Computed values

Task: estimate the DFT (PBE) result for WPO5 [P4/nmm, no. 129] (remark: doubtful).
Answer: near-Fermi-level density of states (DOS, window half-width ≈ 0.4 eV) 0.376 states/eV per atom

Q: What does DFT (PBEsol) give for hexagonal LaBr3?
A: The average volume per atom is 30.7 Å³/atom.
As measured, it has a volume of 30.98 Å³/atom (diffraction).